We ran HSE on hafnium germanate (HfGeO4) in P21/c, No. 14 and found that its calculated minimum direct band gap is 5.31 eV.
We ran HSE on Ca4HfC9 in Im-3m and found that its calculated minimum direct band gap is 1.59 eV.
We ran HSE on Si3O3N2 in Cc, No. 9 and found that its calculated minimum direct band gap is 6.58 eV.
When MnCu10BaSb4S13 in Fmm2, No. 42 is calculated with HSE, the calculated minimum direct band gap is 1.84 eV, the ρ_calc is 4.76 g/cc and the ΔE vs. competing phases is 41 meV atom⁻¹.
When AlInO3 in C2/m, No. 12 is calculated with HSE, the calculated minimum direct band gap is 4.45 eV.
We ran HSE on Na2B7C2N4H3 in Pm, No. 6 and found that its calculated minimum direct band gap is 2.67 eV, its ρ_calc is 1.92 g/cc and its ΔE vs. competing phases is 42 meV atom⁻¹.
We ran r²SCAN0 on Y4AlO10As in Cc, No. 9 and found that its calculated minimum direct band gap is 6.68 eV, its calculated Eg (with SOC) is 6.66 eV and its ρ_calc is 4.63 g/cc.
We ran HSE on β-trilithium tantalate and found that its calculated minimum direct band gap is 6.38 eV, its ρ_calc is 5.92 g/cc and its ΔE vs. competing phases is -21 meV atom⁻¹. Experiment gives it a smallest direct gap of 4.85 eV (diffuse reflectance).